First-principles data

| formula | space group | case | theory | work function φ [eV] | experimental value |
|---|---|---|---|---|---|
| LiMgPdSn | F4̄3m | (1 1 0)-oriented surface | r²SCAN+rVV10 | 3.54 | - |
| CaPdH | P4/mmm | (101) surface | r²SCAN | 3.17 | - |
| Pd₂B | Pnnm | (1 1 0)-oriented surface | GGA-PBE | 4.37 | - |
| LaPdGe | I4₁md | (1 1 0)-oriented surface | r²SCAN | 3.57 | - |
| YHfPt₂ | Pmmn | (0 0 1)-oriented surface | r²SCAN+rVV10 | 3.19 | - |
| CaNiGe | Pnma | (101) surface, no spin | r²SCAN+rVV10 | 2.58 | - |
| CaAuPb | Pnma | (1 0 0)-oriented surface | r²SCAN | 2.81 | - |
| KLiIr₄Si₄ | P4/mmm | (0 0 1)-oriented surface | GGA-PBE | 1.72 | - |
| UZrSi | P4/nmm | (001) surface | r²SCAN | 3.18 | - |
| NbRh₂ | Pnma | (0 0 1)-oriented surface | GGA-PBE | 4.02 | - |
| KScCu₂Sn₂ | R3̄m | (0001)-oriented surface | r²SCAN | 1.72 | - |
| CsPt₅GaP₂ | P4/mmm | (0 0 1)-oriented surface | r²SCAN+rVV10 | 1.25 | - |
| inverse perovskite La₃InO | - | (1 1 0)-oriented surface | r²SCAN+rVV10 | 2.80 | - |
| LiBa₂Si₃ | P6/mmm | (101̄0)-oriented surface | GGA-PBE | 2.29 | - |
| hexagonal magnesium diboride | - | (0001)-oriented surface | GGA-PBE | 3.57 | - |
| Rb₄LiSiO₄ | I4̄ | (1 1 0)-oriented surface | GGA-PBE | 1.89 | - |
| CsCl-type ThBi | - | (2 1 1)-oriented surface | GGA-PBE | 3.56 | - |
| Pt3O4 | Pm-3n | (100) surface | r²SCAN+rVV10 | 6.20 | - |
| Pt₂Ge | Pnma | (0 0 1)-oriented surface | r²SCAN | 5.02 | - |
| ScZrPo₂Te₂ | P2/m | (0 0 1)-oriented surface | r²SCAN+rVV10 | 5.52 | - |
| thorium monoarsenide | Fm3̄m | (1 0 0)-oriented surface | r²SCAN | 3.05 | - |
| α-scandium | - | (101̄1)-oriented surface | GGA-PBE | 3.35 | Sc (P63/mmc): work function 3.5 eV |
| CsCl-type LiPd | - | (2 1 0)-oriented surface | r²SCAN | 3.70 | - |
| NiPdIn₂ | Fm3̄m | (1 1 0)-oriented surface, no spin | r²SCAN+rVV10 | 4.64 | - |
| IrBe₂B₂ | I4/mmm | (1 1 2)-oriented surface | GGA-PBE | 4.79 | - |
| LaIrSi | P4/nmm | (001) surface | r²SCAN | 2.36 | - |
| B2 LaIn | - | (2 1 1)-oriented surface | r²SCAN | 2.99 | - |
| RhPt2Zn | P2/m | (001) surface | r²SCAN | 4.93 | - |
| Li₄Sc₅Po₆Te₄ | C2/m | (0 0 1)-oriented surface | r²SCAN+rVV10 | 3.75 | - |
| YPt | Pm3̄m | (2 2 1)-oriented surface | r²SCAN+rVV10 | 3.15 | - |
| Ta₇Mo₂In | Cmcm | (0 1 0)-oriented surface | r²SCAN+rVV10 | 3.71 | - |
| BaIr₂Ge₂ | I4/mmm | (0 0 1)-oriented surface | r²SCAN | 1.38 | - |